Calculations on CdHgZnS₃ (P3m1, no. 156) with DFT (PBE) yield a mass density of 5.396 g/cc, an average nearest-neighbor distance of 2.466 Å, a unit-cell parameter a of 4.088 Å, a unit-cell parameter c of 10.09 Å and an average of the 4 shortest interatomic distances from the S site of 2.513 Å.

With SCAN, we obtain for Bi₂FeAlO₆ (P4/mmm, no. 123) (remark: doubtful) a net magnetization of 0.5 μB per atom.

Calculations on TiMoSi₂ (P2₁/m, no. 11) (uniaxially strained by -1.2% along [001]) with DFT (PBE) yield a near-Fermi-level density of states (DOS, window half-width ≈ 0.2 eV) of 0.487 states/eV per atom.

With HSE06 hybrid DFT, we obtain for GaAl₂As₃ (P3m1, no. 156) a calculated E_g^dir of 1.989 eV.

Calculations on an isolated sheet of CdPbO₂ (in-plane strain: -1%, biaxial) with PBE+D3 yield an average electron effective mass of 0.80 m_0.

Calculations on ordered Hg₀.₂Zn₀.₈S (R3m, no. 160) with Stillinger-Weber (force field) (remark: without LO-TO splitting) yield a maximum zone-center phonon frequency (no LO-TO splitting) of 463 cm⁻¹.

Calculations on WCrGe2Si2 (Amm2) (+1% biaxial strain in the (100) plane) with DFT (PBE) yield a strain-induced change in total energy of 3.555 meV atom⁻¹ and an average in-plane stress (tensile positive) of 4.141 GPa.

With revPBE+D3(BJ), we obtain for ordered Cd₀.₅Zn₀.₅Te (R3m, no. 160) an average electron effective mass of 0.08 m_0.

With DFT (PBEsol), we obtain for an isolated sheet of VOCl (in-plane strain: +2%, biaxial) a net magnetization of 0.7 μB per atom.

With rSCAN, we obtain for YHg (Pm3̄m, no. 221) a calculated bandgap energy of 0.0 eV.

With r2SCAN meta-GGA, we obtain for TaHfWC3 (I4mm) (on the lattice of TaNbWC3) a near-Fermi-level density of states (DOS, window half-width ≈ 0.2 eV) of 0.314 states/eV per atom.

Calculations on La₂S₂Te (I4/mmm, no. 139) with HSE06@PBE yield a calculated E_g^dir of 2.088 eV.

With HSE06 hybrid DFT, we obtain for cubic BaZrO3 (Pm-3m) (at 6 GPa) a calculated bandgap energy of 4.7 eV. In the lab, BaZrO3 (perovskite, Pm-3m) at ambient pressure shows a band gap of 5.0 eV (powder, optical spectroscopy).

With HSE06 hybrid DFT, we obtain for BaCaHfTiO₆ (I4̄, no. 82) (biaxial ε_∥ = -4.5%, (001) plane) a calculated E_g^dir of 4.834 eV.

Calculations on WMo₃S₅Se₃ (Pm, no. 6) (uniaxially strained by +2% along [010]) with HSE06@PBE yield a calculated E_g^dir of 1.773 eV.

With DFT (PBEsol), we obtain for MnFe₂ (P3̄m1, no. 164) (biaxial ε_∥ = -1%, (0001) plane) (remark: doubtful) a strain-induced change in total energy of 3.407 meV atom⁻¹.

Calculations on NiAs-type TiS (biaxial ε_∥ = +0.75%, (0001) plane) with DFT-LDA yield a unit-cell parameter a of 3.207 Å, a unit-cell parameter c of 6.315 Å, a mass density of 4.719 g/cc, an average nearest-neighbor distance of 2.433 Å, a shortest Ti nearest-neighbour distance of 2.433 Å and a first-shell Ti bond distance (max.) of 2.433 Å. Experiment gives unstrained TiS (NiAs type, P63/mmc) a = 3.31 Å. Experiment gives unstrained TiS (hexagonal, P63/mmc) a density of 4.46 g/cm³ (theoretical density).

Calculations on KLaHf₂O₆ (I4̄2m, no. 121) with MACE-MPA-0 (machine-learned potential) yield a cell volume per atom of 14 Å^3/atom.

Calculations on 3R-GaSe (biaxial ε_∥ = -1.6%, (0001) plane) with HSE06@PBE (remark: doubtful: the step to a band edge, which was taken from another method's bands, may not hold here) yield a calculated E_g^dir of 1.849 eV. Measurements on unstrained GaSe (R3m) find a band gap of 2.01 eV (295 K, photoluminescence peak).

With DFT (PBE), we obtain for rutile HfO₂ a cell volume per atom of 13 Å^3/atom. As measured, HfO2 (P21/c) has a volume of 11.53 Å³/atom (diffraction).

With SevenNet-0 (machine-learned potential), we obtain for ordered Zr₀.₅Ti₀.₅S₂ (P2₁, no. 4) a formation enthalpy of -1.3 eV atom⁻¹.

With MACE-MPA-0 (machine-learned potential), we obtain for La2ScAlO6 (I4/m) (+1% uniaxial strain along [100]) a strain-induced change in total energy of 0.834 meV atom⁻¹ and a uniaxial normal stress (compression negative) of 2.181 GPa.

Calculations on TaNbIn₂Se₄ (P6̄m2, no. 187) (at 3 gigapascals) with DFT (PBEsol) yield a unit-cell parameter a of 3.337 Å, a unit-cell parameter c of 36.20 Å, a mass density of 7.796 g/cc, an average nearest-neighbor distance of 2.627 Å, a shortest In nearest-neighbour distance of 2.828 Å and a first-shell In bond distance (max.) of 2.862 Å.

Calculations on an isolated sheet of CdI₂ with PET-OMat-S (machine-learned potential) yield a mean 2D Young's modulus of 18.82 N/m.

Calculations on ZnSe (Fm-3m) with DFT-LDA yield a cell volume per atom of 18 Å^3/atom. Measurements on ZnSe (F-43m) find a volume of 22.55 Å³/atom (diffraction).

With GFN1-xTB (tight binding), we obtain for Si₂CGe (Pmn2₁, no. 31) a cell volume per atom of 16 Å^3/atom.

With SCAN, we obtain for Li₂MgTl (Fm3̄m, no. 225) a calculated bandgap energy of 0.0 eV.

Calculations on HfSnO₄ (Cmmm, no. 65) (biaxial ε_∥ = +1%, (001) plane) with PET-OMat-S (machine-learned potential) yield a cell volume per atom of 13 Å^3/atom.

Calculations on a sheet of AlB3N2P2 (+1.5% biaxial strain in its plane) with DFT (PBEsol) yield an average nearest-neighbor distance of 1.625 Å, a vertical distance between the top and bottom atoms of 3.306 Å, a shortest B nearest-neighbour distance of 1.392 Å and a first-shell B bond distance (max.) of 1.723 Å.

Calculations on BaPbZr₂O₆ (P4/mmm, no. 123) with DFT (PBEsol) yield an incompressibility of 167 GPa.

Calculations on GaAlNP (Pmm2, no. 25) (uniaxially strained by -0.75% along [100]) with DFT (PBEsol) yield a calculated bandgap energy of 0.0 eV.

Calculations on γ-TaNO (under +2.25% shear between [001] and [010]) with PBE0@PBE yield a calculated bandgap energy of 4.2 eV. Experimentally, unstrained TaNO (C2/m) has an optical gap of 2.15 eV (roughly, at an unstated temperature).